Crystal; Space group; Case; Theory; Remark; Result; experiment
Sb2Te3; Immm; Bi substituting for Te (site 2 of 4), 8.33% Bi; GGA-PBEsol; -; "cell parameter a 4.443 angstrom; lattice parameter b 6.244 angstrom; c-axis length 22.12 angstrom; mean distance between the dopant and its 6 nearest neighbours 3.136 angstrom; change in cell volume per atom 0.225 %"; -
rhombohedral BiSbSnTe4; #160; -; rev-vdW-DF2; -; "theoretical largest energy gap near the Fermi level 0.225 eV; theoretical gap between the highest occupied and lowest unoccupied levels 0.225 eV"; -
tetragonal ordered Sc0.5In0.5N; #123; neutral Sc-site vacancy, cell size N_atoms = 32; GGA-PBEsol; doubtful: the moment doesn't fit the electron count, so bands are partly filled on this k-mesh; "total magnetic moment per cell 2.091 Bohr magnetons; largest local magnetic moment (spin contribution) 0.198 Bohr magnetons"; -
orthorhombic Ge4ScTa(110) surface; #22; 4.5 Å thick film; DFT-LDA; -; D(E) averaged from about 0.2 eV below to about 0.2 eV above EF 0.494 states/eV per atom; -
monoclinic Cu3KS2(100) surface; #12; 6.6 Å thick film; BLYP; -; theoretical Eg 0.00 eV; bulk Cu3KS2 (C2/m): band gap = 1.46 eV (powder, UV-vis absorption)
monoclinic DyNbO4; #13; -; GGA-PBEsol; doubtful: the gap is so narrow that the bands may be crossed or inverted; theoretical Eg 0.14 eV; DyNbO4 (C2/c): optical gap = 4.93 eV (from a fit with excitons, not a Tauc plot, at room temperature, by diffuse reflectance, on a powder)
rhombohedral ordered Zr0.5Ti0.5C; #166; substitutional Sc on the Ti site, 1 out of 7; GGA-PBEsol; -; D(E) averaged from about 0.4 eV below to about 0.4 eV above EF 0.180 states/eV per atom; -
orthorhombic O4SeTeY4; #65; -; MACE-MPA-0 (machine-learned potential); -; B0 71 GPa; -